Computed values

Crystal & Symmetry & Case & Functional & Remark & Result & experiment \\
\hline
monoclinic indium monoselenide & #12 & two-dimensional (2D) nanosheet, 2 layers thick & r2SCAN+rVV10 & - & CBM depth below vacuum 3.83 eV & InSe (layered, R3m): electron affinity 4.45 eV (few layers) \\
(11-20) rhombohedral GaCo$_{4}$Be$_{2}$Ge surface & #166 & 9.6 Å thick & PET-OMat-S (machine-learned potential) & - & surface energy γ 1.97 J/m² & - \\
GaAl4P3As2 & R3m & (11-20) surface, 7.9 Å film & WC & - & CBM depth below vacuum 4.27 eV & - \\
orthorhombic AlMgB$_{4}$ & #71 & neutral B-site vacancy (V$_\text{B}$), 24-atom host supercell & revTPSS & - & electronic density of states near the Fermi level (within about 0.4 eV) 0.154 states/eV per atom & - \\
(110) cubic PbZn surface & #221 & 10.4 Å thick & DFT (PBE) & - & E$_{vac}$ − E$_{F}$ 3.94 eV & - \\
cubic Sc$_{4}$ZnMgO$_{8}$ & #216 & - & DFT (PBEsol) & - & mean atomic volume 11.8 A^3/atom & - \\
ZrTi4N5 & I4/m & (001) surface, 8.6 Å film & PET-OMat-S (machine-learned potential) & - & surface energy γ 1.05 J/m² & - \\
Li$_{2}$IrReO$_{6}$ & R$\bar{3}$, rhombohedral & - & HSE06@PBE & - & theoretical E$_{g}$ 1.22 eV & - \\
WMoO6 & P4/nmm & neutral O vacancy (next to 1 W), 32-atom cell & HSEsol & doubtful: the moment doesn't fit the electron count, so bands are partly filled on this k-mesh & theoretical largest gap near E$_{F}$ 1.163 eV; theoretical electronic gap between occupied and empty levels 0.000 eV; net μ$_{spin}$ per cell 1 μ_B; maximum atom-resolved spin moment 0.203 μ_B & - \\
monoclinic GaInBi$_{4}$Sb$_{2}$Te$_{12}$ & #6 & - & PBE+D3(BJ) & - & mean atomic volume 31.6 A^3/atom & - \\
TaNbW2Mo2 & Amm2 & (010) surface, 6.8 Å film & DFT (PBE) & - & E$_{vac}$ − E$_{F}$ 4.77 eV & - \\
(10-10) wurtzite copper(I) chloride surface & #186 & 6.6 Å thick & r2SCAN meta-GGA & doubtful: the cells may differ in a second way, such as a distortion that only some of them made, so their differences needn't come from the stated change & mean nearest-neighbour distance 2.246 Å; slab thickness between the outermost nuclei 3.811 Å; closest atom–atom distance 2.200 Å & - \\
rutile tin dioxide & - & - & HSEsol & - & theoretical minimum direct energy gap 2.328 eV & band gap 3.62 eV (rutile, 298 K) \\
BaSnP2O8 & C2/m & neutral O vacancy (site 2 of 3), 36-atom cell & r2SCAN meta-GGA & - & average outward breathing displacement of the defect's nearest neighbours -0.259 Å; maximum displacement of a host atom from its unrelaxed position 0.311 Å & - \\
(001) orthorhombic MoW$_{2}$ surface & #69 & 20.0 Å thick & DFT (PBEsol) & - & mean nearest-neighbour distance 2.689 Å; slab thickness between the outermost nuclei 17.64 Å; closest atom–atom distance 2.648 Å & - \\
Ag3O4 & P21/c & (010) surface, 13.8 Å film & DFT (PBEsol) & - & surface energy γ 1.06 J/m² & - \\